Formula	Symmetry	System	observed	Theory	Remark	Result
NbAs	I4_1md	-	bulk modulus = 179.6 GPa (tetragonal, powder, 300 K, high-pressure XRD)	SevenNet-l3i5 (machine-learned potential)	-	bulk modulus B 178 GPa
HfSi2O6	C222	-	-	PET-OMAD-S (machine-learned potential)	-	V/N 16.9 Å³/atom
CdZnSSe	P3m1	+2.25% shear strain between [0001] and [11-20]	-	PBE	-	strain energy 0.696 meV/atom; shear stress σs 0.398 GPa
NiCo4Rh	Cm	-	-	PET-OMat-S (machine-learned potential)	-	bulk modulus B 160 GPa
stannite SnCdCu2Se4	-	at 4 GPa	SnCdCu2Se4 (I-42m) at ambient pressure: volume = 24.26 Å³/atom (diffraction)	PBEsol	-	V/N 22.8 Å³/atom
GeC	R-3m	-	-	PBE0@PBE	-	theoretical energy gap 1.74 eV
SiGeO4	Cmmm	-2.25% biaxial strain in the (001) plane	-	rigid-ion Morse (force field)	-	strain energy 14.55 meV/atom; mean in-plane stress σ∥ (positive = tensile) -12.23 GPa
Hf4CuLiS8	F-43m	-	-	PBE	-	DOS within ~0.4 eV of EF 0.356 states/eV per atom
Al2TiRu	Fm-3m	-	-	PBE	-	V/N 14.7 Å³/atom
Sc2YN3	I4/mmm	-	-	PET-OMat-S (machine-learned potential)	-	bulk modulus B 173 GPa
Sn3GeO8	C2/m	-3% uniaxial strain along [100]	-	rigid-ion Morse (force field)	-	V/N 11.2 Å³/atom
AlGaN2	R-3m	-	-	PET-OMAD-S (machine-learned potential)	-	bulk modulus B 253 GPa
PtNbSe2Te2	Pm	-	-	LDA	doubtful: it includes the strain energy of another functional's geometry	formation energy from the elements -0.40 eV per atom
HfSnSiO6	P2	at 4.5 GPa	-	LDA	-	theoretical energy gap 3.39 eV
MoN	P6_3/mmc	+2% biaxial strain in the (0001) plane	-	rSCAN	-	density of states at the Fermi level 0.383 states/eV per atom
Fe2K2Cs4O5	P4_2/mnm	-	-	PBE+U	-	unit cell dimension a 7.157 Å; unit-cell parameter c 13.06 Å
TaVCrC	P-3m1	at 6 GPa	-	PBE	-	DOS within ~0.2 eV of EF 0.665 states/eV per atom
SiGe9	Imm2	-1% biaxial strain in the (100) plane	-	GFN1-xTB (tight binding)	-	strain energy 1.962 meV/atom; mean in-plane stress σ∥ (positive = tensile) -1.270 GPa
HfTe5	Cmcm	-1% biaxial strain in the (010) plane	-	PBE+D3(BJ)	-	longest Te bond length in the first coordination shell 3.452 Å; strain component in the direction normal to (010) 0.337 %
SnSeTe	-	sheet	-	HSE06	doubtful: this k-mesh is coarse for a metal	work function φ 5.17 eV
HfZr3O8	Pmm2	+2.4% biaxial strain in the (100) plane	-	PBEsol	-	theoretical energy gap 4.06 eV
MgCd3Se2Te2	P3m1	-	-	SevenNet-l3i5+D3(BJ) (machine-learned potential)	-	bulk modulus B 43 GPa
ZnMgY4S8	F-43m	+1.5% uniaxial strain along [111]	-	HSE06@PBE	-	theoretical lowest direct bandgap 2.166 eV
Hf2SrBaO6	P4/mmm	-0.75% biaxial strain in the (001) plane	-	HSE06@PBE	-	theoretical energy gap 5.46 eV